Computed values

[DFT-PBEsol] Mg2Pd [P6_222], lattice fixed to that of Mg2Ni: average nearest-neighbor distance ⟨d_NN⟩ = 2.625 angstrom, average of the 10 shortest interatomic distances from the Pd site = 2.636 angstrom
[DFT-PBEsol] RuMo5N6 [P-3m1]: density of states N(E) averaged over approximately E_F ± 0.4 eV = 0.610 states/eV per atom
[DFT-r2SCAN] TaNbV2O10 [Pm], +2.4% biaxial strain parallel to (100), zero out-of-plane strain (remark: doubtful: two programs disagree under PBEsol): smallest first-neighbour distance of vanadium = 1.589 angstrom
[DFT-PBEsol] Na6CSe [R-3m]: volume per atom = 27 Å3/atom
[DFT (LDA)] perovskite cesium cadmium fluoride: formation energy per atom = -2.6 eV atom⁻¹
[optB88-vdW] NaSb [P4/mmm]: volume per atom = 27 Å3/atom [experiment: NaSb (P21/c): volume 29.80 Å³/atom (diffraction)]
[DFT-PBEsol] Re6CdGeC2 [P4/mmm]: theoretical density = 16.21 g/cm^3, average nearest-neighbor distance ⟨d_NN⟩ = 2.202 angstrom, length of lattice vector a = 4.081 angstrom, cell parameter along the c axis = 8.159 angstrom, average of the 12 shortest interatomic distances from the Cd site = 2.918 angstrom
[HSE06@PBE] ordered Mg0.5Zn0.5O [C2/m], -3.6% [100] uniaxial strain, lateral dimensions fixed: calculated band gap = 4.3 eV [experiment: Mg0.5Zn0.5O (alloy): band gap 4.5 eV (film)]
[DFT (LDA)] willemite-II silicon nitride (remark: doubtful: it includes the strain energy of another functional's geometry): formation energy per atom = -1.4 eV atom⁻¹ [experiment: Si3N4 (phase not stated): formation enthalpy -787.8 kJ/mol, or -1.166 eV/atom (298.15 K)]
[DFT-r2SCAN] GeSSe, sheet: calculated minimum direct band gap = 1.004 eV
[DFT-PBE] Ta3W2Ru5 [P2/m]: density of states N(E) averaged over approximately E_F ± 0.2 eV = 0.629 states/eV per atom
[HSEsol] CuPt-ordered GaP0.5As0.5: calculated minimum direct band gap = 1.506 eV [experiment: GaP0.5As0.5 (alloy, F-43m): smallest direct gap 2.04 eV (polycrystal, 1e+17 carriers per cm³, 300 K, electroreflectance)]